hybrid DFT (HSE06) run on gallium aluminum nitride Ga2AlN3 (Cmc2_1) finished: computed band gap = 3.86 eV; vs experimental value: Ga2AlN3 (alloy, P63mc): band gap 4.09 eV (film, photoluminescence peak)
hybrid DFT (HSE06) run on yttrium bismuth oxide YBiO4 (P2_1/c) finished: computed band gap = 2.25 eV